Calculated properties

| formula | space group | system | functional | remark | calculated optical energy gap [eV] | experiment |
|---|---|---|---|---|---|---|
| Ga2Sn2S5 | Pna21 | on the r2SCAN structure | G0W0 and the Wannier-Mott model, for the lowest exciton, which may be dark or indirect | with the binding by the Wannier–Mott model | 2.58 | Ga2Sn2S5 (orthorhombic): band gap = 2.02 eV |
| Ba3ThSe7 | Imm2 | after r2SCAN+rVV10 structural relaxation | G0W0 and the Wannier-Mott model, for the lowest exciton, which may be dark or indirect | with the binding by the Wannier–Mott model | 2.14 | - |
| pyrochlore silver metaantimonate | - | using the r²SCAN-relaxed structure | G0W0 and the Wannier-Mott model, for the lowest exciton, which may be dark or indirect | with the binding by the Wannier–Mott model | 2.53 | band gap = 2.3 eV (powder, spectroscopic ellipsometry) |
| tetragonal silver gallium disulfide | - | using the r²SCAN-relaxed structure | G0W0 and the Wannier-Mott model, for the lowest exciton, which may be dark or indirect | with the binding by the Wannier–Mott model | 2.54 | band gap = 2.73 eV (direct) |
| monoclinic copper germanium sulphide | - | using the r²SCAN-relaxed structure | G0W0 and the Wannier-Mott model, for the lowest exciton, which may be dark or indirect | with the binding by the Wannier–Mott model | 1.01 | band gap = 1.59 eV (exciton photoluminescence) |
| BaSn2S5 | Pccn | after r2SCAN+rVV10 structural relaxation | G0W0 and the Wannier-Mott model, for the lowest exciton, which may be dark or indirect | estimated for the indirect exciton, with the direct one at 2.72 eV, and with the binding by the Wannier–Mott model | 2.62 | BaSn2S5 (orthorhombic): band gap = 2.35 eV (single crystal, approximate value) |
| rock-salt AgBr | Fm-3m | on the r2SCAN structure | G0W0 and the Bethe-Salpeter equation, for the lowest exciton, which may be dark or indirect | estimated for the indirect exciton, with the direct one at 3.93 eV | 2.42 | band gap = 2.71 eV (indirect) |
| PbCrO4 | P21/c | on the r2SCAN structure | G0W0 and the Bethe-Salpeter equation, for the lowest exciton, which may be dark or indirect | estimated for the indirect exciton, with the direct one at 2.58 eV | 2.52 | band gap = 2.3 eV |
| tetragonal barium metatitanate | P4mm | using the r²SCAN-relaxed structure | G0W0 and the Bethe-Salpeter equation, for the lowest exciton, which may be dark or indirect | estimated for the indirect exciton, with the direct one at 3.52 eV | 3.02 | band gap = 3.2 eV |
| PtS | P42/mmc | on the r2SCAN structure | G0W0 and the Wannier-Mott model, for the lowest exciton, which may be dark or indirect | with the binding by the Wannier–Mott model | 1.40 | band gap = 0.64 eV (thermal gap) |
| BiCuOSe (bismuth copper selenium oxide) | P4/nmm | using the r²SCAN-relaxed structure | G0W0 and the Wannier-Mott model, for the lowest exciton, which may be dark or indirect | estimated for the indirect exciton, with the direct one at 1.12 eV, and with the binding by the Wannier–Mott model | 1.05 | band gap = 0.82 eV (powder, infrared diffuse reflectance) |
| Cu3N (tricopper nitride) | Pm-3m | using the r²SCAN-relaxed structure | G0W0 and the Wannier-Mott model, for the lowest exciton, which may be dark or indirect | estimated for the indirect exciton, with the direct one at 1.39 eV, and with the binding by the Wannier–Mott model | 0.74 | band gap = 1.75 eV |
| LaOBr (lanthanum oxide bromide) | P4/nmm | using the r²SCAN-relaxed structure | G0W0 and the Bethe-Salpeter equation, for the lowest exciton, which may be dark or indirect | - | 5.80 | band gap = 5.35 eV (powder, diffuse reflectance) |
| RuSe2 | Pa-3 | on the r2SCAN structure | G0W0 and the Wannier-Mott model, for the lowest exciton, which may be dark or indirect | estimated for the indirect exciton, with the direct one at 0.99 eV, and with the binding by the Wannier–Mott model | 0.74 | band gap = 0.9 eV |
| 1T-zirconium(IV) selenide | - | after r2SCAN+rVV10 structural relaxation | G0W0 and the Wannier-Mott model, for the lowest exciton, which may be dark or indirect | estimated for the indirect exciton, with the direct one at 1.98 eV, and with the binding by the Wannier–Mott model | 1.17 | band gap = 1.1 eV (1T) |
| zircon dysprosium orthovanadate | - | using the r²SCAN-relaxed structure | G0W0 and the Bethe-Salpeter equation, for the lowest exciton, which may be dark or indirect | 4f levels left out | 3.93 | band gap = 3.65 eV (powder, diffuse reflectance) |
| chalcopyrite silver selenogallate | - | using the r²SCAN-relaxed structure | G0W0 and the Wannier-Mott model, for the lowest exciton, which may be dark or indirect | with the binding by the Wannier–Mott model | 1.64 | band gap = 1.83 eV (direct) |
| Na2Ti3O7 (disodium trititanate) | P21/m | using the r²SCAN-relaxed structure | G0W0 and the Bethe-Salpeter equation, for the lowest exciton, which may be dark or indirect | - | 3.93 | optical gap = 3.7 eV (pristine, undoped, UV-vis diffuse reflectance) |
| sulvanite copper niobium selenide | P-43m | using the r²SCAN-relaxed structure | G0W0 and the Bethe-Salpeter equation, for the lowest exciton, which may be dark or indirect | estimated for the indirect exciton, with the direct one at 2.47 eV | 2.02 | band gap = 2.13 eV (optical) |
| CsCuS6 | P-1 | after r2SCAN+rVV10 structural relaxation | G0W0 and the Bethe-Salpeter equation, for the lowest exciton, which may be dark or indirect | estimated for the indirect exciton, with the direct one at 1.98 eV | 1.82 | band gap = 2.2 eV |
| iron pyrite (ferrous disulfide) | - | using the r²SCAN-relaxed structure | r2SCAN with independent particles and G0W0's gap, where absorption reaches 1 per μm | - | 1.81 | - |
| geikielite (magnesium titanium trioxide) | R-3 | using the r²SCAN-relaxed structure | G0W0 and the Bethe-Salpeter equation, for the lowest exciton, which may be dark or indirect | - | 4.66 | band gap = 3.7 eV (298 K) |
| AgI (silver monoiodide) | F-43m | after r2SCAN+rVV10 structural relaxation | r2SCAN+rVV10 with independent particles and G0W0's gap, where absorption reaches 1 per μm | - | 3.12 | band gap = 2.8 eV (zincblende) |